DFT results

* AlNi6Ta in P6_3/mmc: r2SCAN+rVV10 mean atomic volume 11.4 Å3/atom
* LiKSi2O5 in Cc: DFT (PBEsol) mean atomic volume 13.4 Å3/atom; vs measured: LiKSi2O5 (P21): volume = 12.99 Å³/atom (150 K, diffraction)
* Cs2SrTa2O7 in I4/mmm: DFT (r2SCAN) bulk modulus B 69 GPa
* W3Ti in P4/mmm: DFT (r2SCAN) formation energy per atom -0.02 eV atom⁻¹
* (CNCl)(CCl4) in P21/m: r2SCAN+rVV10 mean atomic volume 22.7 Å3/atom
* PtAcSb in F-43m: hybrid DFT (HSE06) calculated E_gap 0.00 eV
* LaYMg2Co4 in Pmm2: DFT (r2SCAN) mean atomic volume 19.1 Å3/atom
* Fe2N in P-1: DFT (r2SCAN) mass density 6.81 g cm⁻³, E_coh per atom 4.73 eV atom⁻¹, electronic density of states at the Fermi level N(EF) 0.472 per eV per atom; vs measured: Fe2N (phase not stated): density = 7.08 g/cm³ (X-ray density)
* As2Te in P-3m1: r2SCAN+rVV10 mean atomic volume 24.9 Å3/atom
* PdICl in R-3: r2SCAN+rVV10 calculated E_gap 0.99 eV
* Al2NiY6 in Cm: DFT (r2SCAN) calculated E_gap 0.00 eV
* PdI2Br2 in Pbam: hybrid DFT (HSE06) calculated E_gap 0.12 eV